DFT results

compound, symmetry, system, method, remark, result, experiment
Sc₃Au₂Cu, "P-3m1, no. 164", -, HSE, -, density of states N(E) averaged over approximately E_F ± 0.4 eV 0.498 states/eV per atom, -
CaPtAl₄, "P2₁/m, no. 11", "In dopant on an Al site (In_Al) (4-fold site), substitution level 1/16", WC, -, density of states N(E) averaged over approximately E_F ± 0.4 eV 0.325 states/eV per atom, -
CsCl-type CoSi, -, -, r2SCAN+rVV10, -, density of states N(E) averaged over approximately E_F ± 0.4 eV 0.492 states/eV per atom; spin polarization P close to the Fermi level -64.37 %; highest spin moment of any atom 0.961 μB, -
Cr3Si-type Nb₃Pt, -, "Hf dopant on a Nb site (Hf_Nb), substitution level 1/24", HSE, -, density of states N(E) averaged over approximately E_F ± 0.4 eV 0.807 states/eV per atom, -
SrAu₁₀Zn₂, "P-1, no. 2", "neutral Zn self-interstitial (Znᵢ), pure-element reservoirs, 26-atom supercell", DFT-LDA, doubtful: it includes the strain energy of another functional's geometry, defect formation enthalpy ΔH_f 0.21 eV, -
Sr2HfPbO6, P21/c, -, SevenNet-0+D3(BJ) (machine-learned potential), -, bulk modulus 132 GPa, -
Cr3WMo2C6, P3m1, "neutral Mo vacancy (site 1 of 2), 48-atom cell", HSE03, -, density of states N(E) averaged over approximately E_F ± 0.4 eV 0.244 states/eV per atom, -
Cu₂SiS₃, "Cmc2₁, no. 36", -, HSE, -, formation energy per atom -0.57 eV per atom, -
CaCo₂In₉, "P6/mmm, no. 191", "Rh dopant on a Co site (Rh_Co), substitution level 1/6", r²SCAN, -, substitutional energy -1.50 eV, -
Mg₂TiGa, "P4/mmm, no. 123", "neutral missing Ti atom (V_Ti), pure-element reservoirs, 32-atom supercell", PET-OMat-S (machine-learned potential), -, defect formation enthalpy ΔH_f 1.11 eV, -
ordered Sn₀.₆Si₀.₄, "Cm, no. 8", "Al dopant on a Si site (Al_Si) (next to 1 Si and 3 Sn), substitution level 1/12", GGA-PBEsol, -, density of states N(E) averaged over approximately E_F ± 0.4 eV 0.153 states/eV per atom, -
chalcopyrite AgAlS₂, -, -, DFT-LDA, -, average volume per atom 20.1 Å³ per atom, volume 20.80 Å³/atom (diffraction)
LaY₅PSb₅, "Cm, no. 8", -, HSE, doubtful: it includes the strain energy of another functional's geometry, ΔE_mix vs. C2/m La₆PSb₅ and C2/m Y₆PSb₅ 6.013 meV per atom, -
LaInAl, "P-6m2, no. 187", "(11-20)-oriented surface, t_film = 11.9 Å", HSE, doubtful: it includes the strain energy of another functional's geometry, γ_surf 1.04 J/m2, -
Ge₇SbSi₁₆, "Pm, no. 6", middle pair, HSE, -, calculated largest gap near E_F 0.594 eV; calculated HOMO-LUMO gap 0.000 eV, -
ScGaAl, "P-6m2, no. 187", "Ta dopant on a Sc site (Ta_Sc), substitution level 1/12", r²SCAN, -, density of states N(E) averaged over approximately E_F ± 0.4 eV 0.336 states/eV per atom, -
CsBr₃, "Pnma, no. 62", "(0 1 0)-oriented surface, t_film = 13.1 Å", r2SCAN+SOC, -, valence band maximum below the vacuum level 6.23 eV, -
Sr₂CaPd₄Sb₃, "C222, no. 21", -, r2SCAN+D3(BJ), -, density of states N(E) averaged over approximately E_F ± 0.4 eV 0.424 states/eV per atom, -
double perovskite Sr₂ScNbO₆, "P2₁/c, no. 14", "(0 1 0)-oriented surface, t_film = 11.4 Å", rev-vdW-DF2, -, valence band maximum below the vacuum level 6.05 eV, -
Mg₂TaN₃, "Cmc2₁, no. 36", "(1 0 0)-oriented surface, t_film = 15.2 Å", GGA-PBEsol, -, γ_surf 1.27 J/m2, -
AgAuInAlTe₄, "C2, no. 5", -, HSE, -, calculated bandgap energy 0.66 eV, -
Al2BP2As, I-4m2, -, GGA-PBEsol, -, average volume per atom 18.0 Å³ per atom, -
Zr₃Ti₂Zn, -, "(110)-cut slab, around 9 angstroms thick, outermost titanium swapped out for manganese", r²SCAN, -, vacuum work function 3.50 eV, -
Mg₄Au₅Al, "P4/mmm, no. 123", -, MACE-MPA-0 (machine-learned potential), without LO-TO splitting, ω_max(Γ) 251 cm^-1, -